Simulation summary

As measured, MoBr3 (Pmmn) has a volume of 28.70 Å³/atom (298 K, diffraction). At the MACE-MPA-0 (a learned potential that was trained on PBE), at its own relaxed structure and not DFT's level, orthorhombic molybdenum tribromide (Pmmn) (remark: in space group P6_3/mcm) shows a cell volume per atom of 32.2 A^3/atom. Measurements on Zr5Si3 (P63/mcm) find a volume of 18.71 Å³/atom (diffraction). According to optB86b-vdW, Mn5Si3-type Zr5Si3 (P63/mcm) has a cell volume per atom of 19.1 A^3/atom. When NiSi (Pnma) is measured, the volume is 12.10 Å³/atom (diffraction). At the vdW-DF2 level, MnP-type nickel monosilicide shows a cell volume per atom of 13.3 A^3/atom. In experiments on BiAgP2Se6 (R-3), the volume is 25.30 Å³/atom (293 K, diffraction). According to BEEF-vdW, rhombohedral BiAgP2Se6 (R-3) has a cell volume per atom of 29.1 A^3/atom. As measured, Zn3As2 (P42/nmc) has a volume of 20.33 Å³/atom (diffraction). According to rVV10, tetragonal zinc arsenide (P42/nmc) has a cell volume per atom of 21.7 A^3/atom. As measured, TmPO4 (I41/amd) has a volume of 11.62 Å³/atom (diffraction). According to RPBE, xenotime thulium orthophosphate has a cell volume per atom of 12.2 A^3/atom. Measurements on PbCl2 (Pnma) find a volume of 25.91 Å³/atom (diffraction). According to RPBE, orthorhombic lead(II) chloride has a cell volume per atom of 41.7 A^3/atom. According to vdW-DF3-opt2, tetragonal AuHf (P4/nmm) has a cell volume per atom of 19.1 A^3/atom. As measured, CuGaSe2 (I-42d) has a volume of 21.76 Å³/atom (293 K, diffraction). At the rev-vdW-DF2 level, chalcopyrite CuGaSe2 (I-42d) shows a cell volume per atom of 22.3 A^3/atom. As measured, Au2Nb (P6/mmm) has a volume of 16.69 Å³/atom (diffraction). According to HSE06 hybrid DFT, hexagonal Au2Nb (P6/mmm) has a cell volume per atom of 17.1 A^3/atom. Experiment gives PtGe (Pnma) a volume of 16.14 Å³/atom (diffraction). At the DFT-LDA level, orthorhombic platinum monogermanide shows a cell volume per atom of 15.8 A^3/atom. In the lab, As2O5 (P212121) shows a volume of 12.07 Å³/atom (diffraction). At the r2SCAN meta-GGA level, As2O5 (P212121) shows a cell volume per atom of 12.2 A^3/atom. In the lab, Pb2V2O11Se2 (P-1) shows a volume of 14.04 Å³/atom (293 K, diffraction). According to r2SCAN meta-GGA, triclinic Pb2V2O11Se2 (P-1) has a cell volume per atom of 14.1 A^3/atom. In experiments on LaOBr (P4/nmm), the volume is 21.31 Å³/atom (diffraction). According to vdW-DF-cx, tetragonal lanthanum oxybromide (P4/nmm) has a cell volume per atom of 20.8 A^3/atom. Experiment gives CaSi2O5 (C2/c) a volume of 10.00 Å³/atom (diffraction). At the r2SCAN0 level, titanite-type CaSi2O5 (C2/c) shows a cell volume per atom of 9.9 A^3/atom. As measured, FeS2 (Pa-3) has a volume of 13.25 Å³/atom (diffraction). At the MS2 level, pyrite FeS2 (Pa-3) shows a cell volume per atom of 13.3 A^3/atom.